* CoFeNi2PdPt3 [Pmm2], 2 + 2 superlattice: PBE electronic density of states near the Fermi level (within about 0.4 eV) 1.176 states/eV per atom, DOS spin polarization near E_F -53.81 %, largest single-site spin moment (m_max) 3.140 μB
* α-Sc: LDA electronic density of states near the Fermi level (within about 0.4 eV) 1.778 states/eV per atom
* BiKLa [Imm2]: PBE electronic density of states near the Fermi level (within about 0.4 eV) 0.646 states/eV per atom
* AgCuIn5Sn [P4mm], 1 + 1 superlattice: revTPSS electronic density of states near the Fermi level (within about 0.4 eV) 0.390 states/eV per atom
* ordered Ta0.5Nb0.5Sb2 [P2/c], 2 + 2 superlattice: WC electronic density of states near the Fermi level (within about 0.4 eV) 0.221 states/eV per atom
* AsGePPb [Cm]: r2SCAN+SOC electronic density of states near the Fermi level (within about 0.4 eV) 0.311 states/eV per atom
* Ta2MoCo [Fm-3m]: PBE electronic density of states near the Fermi level (within about 0.4 eV) 0.697 states/eV per atom, DOS spin polarization near E_F 29.36 %, largest single-site spin moment (m_max) 0.972 μB
* ordered ZrTa0.5Nb0.5CN [Pc], 2 + 2 superlattice: PBE electronic density of states near the Fermi level (within about 0.4 eV) 0.310 states/eV per atom
* HfN2Sc [P4/nmm], 4 + 4 superlattice: LDA electronic density of states near the Fermi level (within about 0.4 eV) 0.196 states/eV per atom
* Ge2Ni2PtRuSi2 [P1], 2 + 2 superlattice: PBE electronic density of states near the Fermi level (within about 0.4 eV) 0.380 states/eV per atom
* Nb [Im-3m]: r2SCAN+D3(BJ)-ATM electronic density of states near the Fermi level (within about 0.4 eV) 1.330 states/eV per atom
* As2MoTa [P21/m]: PBEsol electronic density of states near the Fermi level (within about 0.4 eV) 0.557 states/eV per atom
* rutile O2V: r2SCAN electronic density of states near the Fermi level (within about 0.4 eV) 0.448 states/eV per atom, DOS spin polarization near E_F 99.20 %, largest single-site spin moment (m_max) 1.107 μB
* ordered AlAs0.5P0.5 [Pmmn], 4 + 4 superlattice: PBEsol electronic density of states near the Fermi level (within about 0.4 eV) 0.309 states/eV per atom
* Sn2Si2CGe3 [Pmm2]: PBE electronic density of states near the Fermi level (within about 0.4 eV) 0.148 states/eV per atom
* ordered W0.5Mo0.5Ni3 [P-6m2]: revPBE electronic density of states near the Fermi level (within about 0.4 eV) 0.949 states/eV per atom
* Ba2CuO2Te [P4/mmm]: PBE+U electronic density of states near the Fermi level (within about 0.4 eV) 0.308 states/eV per atom
* FGe2Y3 [P-4m2]: PBEsol electronic density of states near the Fermi level (within about 0.4 eV) 0.667 states/eV per atom
* Cu3Sn [P63/mmc]: r2SCAN electronic density of states near the Fermi level (within about 0.4 eV) 0.257 states/eV per atom
* ordered Hf0.5Ti0.5TaN2 [P2/m]: RPBE electronic density of states near the Fermi level (within about 0.4 eV) 0.403 states/eV per atom
* Hf2Li4TaV [Pmm2], 2 + 2 superlattice: PBE electronic density of states near the Fermi level (within about 0.4 eV) 0.788 states/eV per atom
* Co [Fm-3m]: r2SCAN electronic density of states near the Fermi level (within about 0.4 eV) 0.736 states/eV per atom, DOS spin polarization near E_F -65.40 %, largest single-site spin moment (m_max) 1.944 μB [experiment: Co (cubic close-packed (fcc), nanocrystalline, Fm-3m): ordered moment 1.8 μB (film, 21.6 nm, for Co, 300 K, SQUID magnetometry)]
* NbSbTe8 [P422], 1 + 1 superlattice: PBE electronic density of states near the Fermi level (within about 0.4 eV) 0.393 states/eV per atom
* TiNbCu2Al4 [P-4m2]: PBEsol electronic density of states near the Fermi level (within about 0.4 eV) 0.746 states/eV per atom
* HfZrAlAsTe2 [Pmm2], 1 + 1 superlattice: PBEsol electronic density of states near the Fermi level (within about 0.4 eV) 0.224 states/eV per atom
* PtPdTe2SeS [Pm], 2 + 2 superlattice: PBEsol electronic density of states near the Fermi level (within about 0.4 eV) 0.364 states/eV per atom
* CNTaV [P3m1]: PBE electronic density of states near the Fermi level (within about 0.4 eV) 0.620 states/eV per atom
* GaNiSb2Zn2 [P-4m2], 1 + 1 superlattice: rSCAN electronic density of states near the Fermi level (within about 0.4 eV) 0.360 states/eV per atom
* ordered Hf0.5Zr0.5V2 [F-43m], 1 + 1 superlattice: SCAN electronic density of states near the Fermi level (within about 0.4 eV) 1.942 states/eV per atom
* CMoTi [P3m1]: BLYP electronic density of states near the Fermi level (within about 0.4 eV) 0.610 states/eV per atom
* AlCNb2 MAX phase: AM05 electronic density of states near the Fermi level (within about 0.4 eV) 0.381 states/eV per atom
* ordered Hf0.5Ti0.5TaNbC3 [P3m1], 2 + 2 superlattice: revPBE electronic density of states near the Fermi level (within about 0.4 eV) 0.300 states/eV per atom